| crystal | symmetry | case | method | result | experiment |
|---|---|---|---|---|---|
| La2InGa2 | Cmmm | - | r²SCAN | volume per atom 27 Å3/atom | - |
| HfSnF6 | Fm-3m | - | r²SCAN | calculated band gap E_g 4.9 eV | - |
| C40 VSi2 | P6422 | - | r²SCAN+rVV10 | volume per atom 12 Å3/atom | volume 12.82 Å³/atom (diffraction) |
| TiNb2C3 | P-3m1 | double counting: fixed, bands: r2scan, kelvin: 600 | r²SCAN+DMFT at 600 K with a fixed double counting, paramagnetic | paramagnetic DMFT band gap 0.0 eV; effective mass enhancement from dynamical mean-field theory 1.06; Sommerfeld coefficient γ per formula unit from DMFT 4.6 mJ/(mol K²); largest dynamically screened local magnetic moment along a single axis in the paramagnetic phase (DMFT) 0.05 μ_B; largest single-axis instantaneous local moment from dynamical mean-field theory 1.63 μ_B | - |
| InAlO3 | R3c | - | r²SCAN | incompressibility 191 GPa | - |
| rock-salt magnesia | - | - | SCAN | total magnetic moment per atom 0.0 μB per atom | - |
| (211) Ca3InN surface | Pm-3m | - | r²SCAN | γ_surf 0.8 J m⁻² | - |
| rubidium thioarsenate | I-43m | - | HSE06 | calculated direct gap E_g^dir 3.40 eV | - |
| BaSi7N10 | Pc | - | r²SCAN | total magnetic moment per atom 0.0 μB per atom | - |
| (100) Ba2Ti5O9 surface | P4/mmm | - | r²SCAN | γ_surf 1.1 J m⁻² | - |
| L10 CoNi | - | - | r²SCAN | rigidity modulus 91 GPa; Young's modulus E 240 GPa | CoNi (fcc, Fm-3m): shear modulus 69.6 GPa, Young's modulus 183.4 GPa (tensile test) |
| tetragonal NbRu | - | - | r²SCAN+rVV10 | volumetric mass density 10.27 g/cm3; signed distance to the hull of all other phases (positive above) 80 meV per atom; E_coh 6.92 eV atom⁻¹; density of states at the Fermi level 1.10 per eV per atom | - |